DFT results

[HSE06] RbAcSe2 in #194, on the lattice of RbAcTe2 (remark: without LO-TO splitting): highest zone-center phonon frequency = 146 cm-1
[PET-MAD-S 1.6 (machine-learned potential)] cubic perovskite BaMoO3 in #221, +1.2% biaxial strain in the (001) plane (remark: without LO-TO splitting): highest zone-center phonon frequency = 528 cm-1
[HSE06] MnOsSi4 in #123 (remark: without LO-TO splitting): highest zone-center phonon frequency = 585 cm-1
[r²SCAN+D3(BJ)-ATM] Li2CdI4 in P-42m, +1.2% biaxial strain in the (001) plane (remark: without LO-TO splitting): highest zone-center phonon frequency = 310 cm-1
[GFN1-xTB (tight binding)] B7N4As3 in I-4m2 (remark: without LO-TO splitting): highest zone-center phonon frequency = 978 cm-1
[r²SCAN+D3(BJ)-ATM] Rb2NaTa3O9 in #164 (remark: without LO-TO splitting): highest zone-center phonon frequency = 902 cm-1
[PBEsol] MoAl7 in #10 (remark: without LO-TO splitting): highest zone-center phonon frequency = 358 cm-1
[PBEsol] orthorhombic CsPbBr3 in #62 (remark: without LO-TO splitting): highest zone-center phonon frequency = 145 cm-1
[PET-OMat-S (machine-learned potential)] Li5AgCu4 in Cmmm (remark: without LO-TO splitting): highest zone-center phonon frequency = 438 cm-1
[PBEsol] SrCu3O4 in #65, -1.5% uniaxial strain along [010] (remark: doubtful; without LO-TO splitting): highest zone-center phonon frequency = 560 cm-1
[r²SCAN] zircon-type YVO4 (remark: without LO-TO splitting): highest zone-center phonon frequency = 916 cm-1; vs lab value: highest zone-centre phonon = 891.1 cm⁻¹ (Raman)
[PBEsol] Hf3TiRh4P4 in #215 (remark: without LO-TO splitting): highest zone-center phonon frequency = 317 cm-1
[HISS] NbAsS in #71 (remark: doubtful: it relaxed to a cell whose proportions differ from the given one's by over 8%; without LO-TO splitting): highest zone-center phonon frequency = 363 cm-1
[HSE06] La2O2Te in #164 (remark: without LO-TO splitting): highest zone-center phonon frequency = 391 cm-1
[PET-OMAD-S (machine-learned potential)] LuTa2Ru3 in #123 (remark: without LO-TO splitting): highest zone-center phonon frequency = 205 cm-1
[MACE-MPA-0 (machine-learned potential)] BiAlO2S in #99 (remark: without LO-TO splitting): highest zone-center phonon frequency = 518 cm-1
[MACE-MPA-0+D3(BJ) (machine-learned potential)] Ca2C3 in Pnnm (remark: without LO-TO splitting): highest zone-center phonon frequency = 1563 cm-1
[optB88-vdW] Y3FeSb in #221 (remark: without LO-TO splitting): highest zone-center phonon frequency = 174 cm-1
[PBEsol] TaNb3C2Sb2 in #156 (remark: without LO-TO splitting): highest zone-center phonon frequency = 627 cm-1
[MACE-MPA-0 (machine-learned potential)] ZrAu6Al in #123 (remark: without LO-TO splitting): highest zone-center phonon frequency = 175 cm-1
[r²SCAN] Pt2AgAu5 in #139 (remark: without LO-TO splitting): highest zone-center phonon frequency = 170 cm-1
[PET-OMat-S (machine-learned potential)] NiMn in R-3m (remark: without LO-TO splitting): highest zone-center phonon frequency = 296 cm-1
[r²SCAN] WGe5C6 in #21 (remark: without LO-TO splitting): highest zone-center phonon frequency = 770 cm-1
[PBEsol] Hf2PdAg in #225 (remark: without LO-TO splitting): highest zone-center phonon frequency = 132 cm-1